DFT results

## Ca2FeBiO6 [C2/m]
PET-OMat-S (machine-learned potential) results
remark: not the ground state; without LO-TO splitting
highest zone-center phonon: 611 cm⁻¹

## Hf2ZrSn2Se10 [P-3m1], -2% biaxial strain in the (0001) plane
HSE06+D3 results
lattice constant a: 3.699 Å
lattice constant c: 32.04 Å
density: 6.453 g/cm³
mean distance to the nearest neighbour: 2.662 Å
shortest distance from Hf to its first shell of neighbours: 2.652 Å
longest distance from Hf to its first shell of neighbours: 2.652 Å

## B1 Fe1 Y1 [#129], at 16 GPa
r2SCAN+SOC results
density of states within about 0.2 eV of the Fermi level: 0.644 states/eV per atom
largest spin moment on one atom: 1.186 μB
largest orbital moment on one atom, in size: 0.027 μB

## Al1 Ni9 Sn2 [#123], on the lattice of Pt9AlSn2
DFT (PBEsol) results
magnetic moment: 0.1 μB per atom

## C4 Ta3 Zr1 [#12]
WC results
calculated band gap: 0.0 eV

## Au1 V1 [#11]
TM results
volume: 15 Å³ per atom

## C3 Hf3 N2 V2 [#139]
r2SCAN+SOC results
density of states within about 0.2 eV of the Fermi level: 0.467 states/eV per atom

## C4H12Br4FeP [#216]
rVV10 results
remark: without LO-TO splitting
highest zone-center phonon: 3045 cm⁻¹

## Hf2 W7 [#164], -1% biaxial strain in the (0001) plane
DFT (r2SCAN) results
lattice constant a: 4.518 Å
lattice constant c: 8.457 Å
density: 18.26 g/cm³
mean distance to the nearest neighbour: 2.740 Å
shortest distance from Hf to its first shell of neighbours: 2.765 Å
longest distance from Hf to its first shell of neighbours: 3.210 Å

## Ba1 C6 Ta4 [#123], +1% uniaxial strain along [110]
DFT (r2SCAN) results
volume: 15 Å³ per atom

## CaNiO [P42/mmc], on the lattice of CaNiN
optB86b-vdW results
magnetic moment: 0.0 μB per atom

## C26H16Se2 [#14]
MS0 results
remark: doubtful
electron effective mass: 1.52 electron masses

## Au4 Mn2 Zn3 [#12]
PET-OMat-S (machine-learned potential) results
bulk modulus: 108 GPa

## C2 Ni1 O6 Pb1 [#166]
SevenNet-l3i5 (machine-learned potential) results
lowest optical phonon at the zone centre (negative if imaginary): -177.0 cm⁻¹

## Bi2Ge3O9 [P63/m], -2.4% biaxial strain in the (11-20) plane
PET-OMAD-S+D3(BJ) (machine-learned potential) results
volume: 14 Å³ per atom
experiment: unstrained Bi2Ge3O9 (P63/m): volume = 14.86 Å³/atom (diffraction)

## La3 Lu1 O9 Sc2 [#156], -1% biaxial strain in the (0001) plane
DFT (r2SCAN) results
volume: 14 Å³ per atom